Crystal, Symmetry, System, Functional, Remark, CBM depth below vacuum [eV], experiment
BrHf₂IN₂, -, nanosheet, PBE, doubtful, 4.36, -
zinc-blende GaP, F-43m, "(110) surface, 5.8 Å film", HSE06@PBE, -, 4.82, "electron affinity 3.74 eV ((110) face, photoemission ionisation energy less the band gap)"
baddeleyite-type HfO₂, -, "(001) surface plane, 7.9 Å film", LDA, -, 3.57, HfO2 (phase not stated): electron affinity 2.7 eV
Ga2NAs, P3m1, "(11-20) surface, 7.3 Å film", RPBE, -, 4.29, -
MgO, F-43m, "(110) surface, 21.2 Å film", PBE, -, 2.65, "MgO (rocksalt, Fm-3m): electron affinity 0.85 eV (300 K)"
MoSe₄W, Pmma, "nanosheet, 1 layer", LDA, -, 3.95, -
PbSe₂Sn, P4/nmm, "(100) surface plane, 8.7 Å film", HSE06, -, 3.43, -
orthorhombic perovskite GeMgO₃, -, "(001) surface plane, 9.9 Å film", r2SCAN, -, 4.57, -
MgZn4S5, R3m, "(11-20) surface, 7.8 Å film", LDA+U, -, 3.74, -
α-AgAlO₂, -, "(11-20) surface plane, 4.4 Å film", HSE06@PBE, -, 3.61, -
diamond cubic Si, -, "(001) surface plane, 12.3 Å film, hydrogen-capped", HSE06, -, 3.61, -
As₃BGa₂, P3m1, "(11-20) surface plane, 5.8 Å film", r2SCAN, -, 4.95, -
BP, P63/mmc, "sheet, 2 layers", rev-vdW-DF2, -, 4.92, -
KSbSe₂, P2/c, "(001) surface plane, 6.3 Å film", HSE06@PBE, -, 3.59, -
N₂SnZn, R3m, "(11-20) surface plane, 6.8 Å film", PBE, -, 4.95, -
wurtzite OZn, -, "(10-10) surface plane, 11.4 Å film", PBEsol, -, 4.96, "electron affinity 4.6 eV (single crystal, (10-10) face, sputtered and annealed, extrapolated to time zero after annealing, ARUPS)"